First-principles data

orthorhombic VAu2 (space group Cmcm, #63), biaxially strained by -0.5% in the (001) plane / GGA-PBEsol / atomic volume 15.9 Å³/atom; vs measured: unstrained VAu2 (Cmcm): volume = 15.93 Å³/atom (diffraction)
monoclinic MgNi2O3 (space group C2/m, #12) / GGA-PBEsol (remark: doubtful: the cell isn't fully relaxed) / maximum local spin moment 1.435 Bohr magnetons
Co2NiGeSi2 (space group P4/mmm) / r²SCAN / density of states within about 0.2 eV of the Fermi energy 0.414 states/eV per atom / spin polarization around the Fermi energy -37.08 % / maximum local spin moment 0.727 Bohr magnetons
monoclinic Mg2Cd2ZnO5 (space group Cm, #8) / GGA-PBEsol / density 5.186 g/cm^3 / average nearest-neighbor distance 2.012 Å / lattice parameter a 11.23 Å / lattice constant b 3.343 Å / unit-cell parameter c 8.244 Å / β (conventional cell) 119.9 deg